Calculated properties

monoclinic Cs6GaBAs4 (C2, monoclinic) / HSE / unit cell dimension a 10.84 Å / cell parameter along the b axis 10.15 Å / lattice parameter c 9.954 Å / volumetric mass density 3.775 g/cm³ / mean nearest-neighbour (NN) spacing 2.829 Å / cell angle beta (conventional cell) 108.9 deg
monoclinic ordered Hf0.5Ti0.5S1.5Se0.5 (Pm, monoclinic), (100) in-plane biaxial strain of +1.5% / HSE06+D3 / unit cell dimension a 5.987 Å / cell parameter along the b axis 3.591 Å / lattice parameter c 6.216 Å / volumetric mass density 4.989 g/cm³ / mean nearest-neighbour (NN) spacing 2.477 Å / shortest bond length from S to its first coordination sphere 2.449 Å
orthorhombic ordered ZrS1.5Se0.5 (Fmm2, orthorhombic) / rVV10 / unit cell dimension a 6.253 Å / cell parameter along the b axis 9.365 Å / lattice parameter c 8.009 Å / volumetric mass density 5.064 g/cm³ / mean nearest-neighbour (NN) spacing 2.561 Å / shortest bond length from Se to its first coordination sphere 2.398 Å
CdClI (P-1) / r2SCAN+D3(BJ) / unit cell dimension a 4.113 Å / cell parameter along the b axis 6.870 Å / lattice parameter c 7.246 Å / volumetric mass density 4.984 g/cm³ / mean nearest-neighbour (NN) spacing 2.738 Å
orthorhombic HgVS2 (Pmc21, orthorhombic), spin-paired calculation / rVV10 / unit cell dimension a 9.036 Å / cell parameter along the b axis 3.211 Å / lattice parameter c 5.622 Å / volumetric mass density 6.428 g/cm³ / mean nearest-neighbour (NN) spacing 2.483 Å
orthorhombic Ti3Se (Cmcm, orthorhombic) / r²SCAN / unit cell dimension a 3.410 Å / cell parameter along the b axis 9.534 Å / lattice parameter c 8.014 Å / volumetric mass density 5.674 g/cm³ / mean nearest-neighbour (NN) spacing 2.589 Å
tetragonal YScTe (P4/nmm, tetragonal) / r²SCAN / unit cell dimension a 4.245 Å / lattice parameter c 8.368 Å / volumetric mass density 5.758 g/cm³ / mean nearest-neighbour (NN) spacing 3.053 Å
triclinic C6H14N4O4S2 (P-1, triclinic) / r2SCAN+D3(BJ) / unit cell dimension a 5.988 Å / cell parameter along the b axis 7.355 Å / lattice parameter c 8.391 Å / volumetric mass density 1.493 g/cm³ / mean nearest-neighbour (NN) spacing 1.147 Å [experiment: a = 6.03, b = 7.511, c = 8.414 Å (single crystal, 100 K, single-crystal X-ray diffraction, on the paper's own axes)]
monoclinic C6H14N4O6 (P21/c, monoclinic), (100) in-plane biaxial strain of +4.5% / HSE06+D3 / unit cell dimension a 4.735 Å / cell parameter along the b axis 10.87 Å / lattice parameter c 10.63 Å / volumetric mass density 1.484 g/cm³ / mean nearest-neighbour (NN) spacing 1.101 Å / shortest bond length from C to its first coordination sphere 1.087 Å [experiment: C6H14N4O6 (P21/c): a = 5.108, b = 10.539, c = 10.223 Å (200 K, X-ray diffraction, on the paper's own axes)]
rhombohedral LiNi5 (R32, rhombohedral), spin-paired calculation / GGA-PBEsol / unit cell dimension a 4.239 Å / lattice parameter c 11.96 Å / volumetric mass density 8.043 g/cm³ / mean nearest-neighbour (NN) spacing 2.426 Å
rutile GeO2 (P42/mnm) / GGA-PBEsol / unit cell dimension a 4.426 Å / lattice parameter c 2.887 Å / volumetric mass density 6.144 g/cm³ / mean nearest-neighbour (NN) spacing 1.885 Å [experiment: a = 4.4, c = 2.9 Å (tetragonal), density = 6.286 g/cm³ (rutile, 293 K, X-ray)]
cubic potassium hexabromoosmate (K2OsBr6) (Fm-3m, cubic), -1% strain applied along the [111] axis / r²SCAN / unit cell dimension a 10.33 Å / volumetric mass density 4.508 g/cm³ / mean nearest-neighbour (NN) spacing 2.744 Å / shortest bond length from Os to its first coordination sphere 2.490 Å / first-shell Os bond distance (max.) 2.490 Å / avg. transverse strain εT 0.257 % [experiment: unstrained K2OsBr6 (Fm-3m): a = 10.319 Å (single crystal, 250 K, single-crystal X-ray diffraction)]